Tl12NFBr8 [No. 83] by GGA-PBE → unit-cell parameter a 9.002 Å, c-axis lattice parameter 9.297 Å, mass density 6.887 g/cm³, mean nearest-neighbour distance 2.939 Å, shortest center-to-vertex distance in the Br coordination polyhedron 3.255 Å, d_max from Br to its first coordination shell 3.485 Å
Na16TbNi12 [No. 217] by GGA-PBE → unit-cell parameter a 10.36 Å
WSeTe, 2D form by GGA-PBEsol → unit-cell parameter a 3.377 Å, mean nearest-neighbour distance 2.591 Å, thickness d from the bottommost to the topmost atom 3.489 Å
YSc3InN5 [No. 8] by GGA-PBEsol → unit-cell parameter a 10.78 Å, b 3.256 Å, c-axis lattice parameter 7.929 Å, mass density 5.605 g/cm³, mean nearest-neighbour distance 2.244 Å, cell angle beta (conventional cell) 119.5 deg
Rb7MnP4 [No. 31] by GGA-PBE → unit-cell parameter a 10.49 Å, b 9.351 Å, c-axis lattice parameter 8.506 Å
In2ScGaO6 [No. 146], -0.8% uniaxial strain along [11-20] by GGA-PBE → unit-cell parameter a 5.394 Å, c-axis lattice parameter 14.41 Å, mass density 6.078 g/cm³, mean nearest-neighbour distance 2.044 Å, shortest center-to-vertex distance in the Ga coordination polyhedron 1.976 Å, d_max from Ga to its first coordination shell 2.130 Å
NaCl-type NaI, at 1 GPa by r²SCAN → unit-cell parameter a 6.340 Å, mass density 3.907 g/cm³, mean nearest-neighbour distance 3.170 Å, shortest center-to-vertex distance in the I coordination polyhedron 3.170 Å, d_max from I to its first coordination shell 3.170 Å, ΔV/V0 -4.873 % [expt.: NaI (Fm-3m) at ambient pressure: a = 6.47 Å (298 K), density = 3.668 g/cm³ (single crystal)]
Cd4ZnTe5 [Imm2], -3% biaxial strain in the (001) plane by GGA-PBE → unit-cell parameter a 4.473 Å, b 22.41 Å, c-axis lattice parameter 6.772 Å, mass density 5.642 g/cm³, mean nearest-neighbour distance 2.770 Å, shortest center-to-vertex distance in the Cd coordination polyhedron 2.832 Å
Cd2Ga2O5 [No. 164], at 4 GPa by rev-vdW-DF2 → unit-cell parameter a 3.096 Å, c-axis lattice parameter 12.33 Å, mass density 7.207 g/cm³, mean nearest-neighbour distance 2.119 Å, shortest center-to-vertex distance in the Ga coordination polyhedron 1.917 Å, d_max from Ga to its first coordination shell 1.917 Å
CoFe2O4 [Fd-3m] by GGA-PBEsol → unit-cell parameter a 8.046 Å, mass density 5.982 g/cm³, mean nearest-neighbour distance 1.903 Å, shortest center-to-vertex distance in the O coordination polyhedron 1.892 Å, d_max from O to its first coordination shell 1.929 Å [expt.: a = 8.38 Å, density = 5.29 g/cm³ (spinel, X-ray density)]
Cr2WMoN4 [No. 156], +1.6% biaxial strain in the (0001) plane by GGA-PBE → unit-cell parameter a 2.825 Å, c-axis lattice parameter 21.72 Å, mass density 9.732 g/cm³, mean nearest-neighbour distance 2.100 Å, shortest center-to-vertex distance in the N coordination polyhedron 2.054 Å, d_max from N to its first coordination shell 2.213 Å
Fe3Pt2Ni5 [No. 12] by GGA-PBE → unit-cell parameter a 8.529 Å, b 2.633 Å, c-axis lattice parameter 11.16 Å, mass density 11.49 g/cm³, mean nearest-neighbour distance 2.528 Å, cell angle beta (conventional cell) 101.0 deg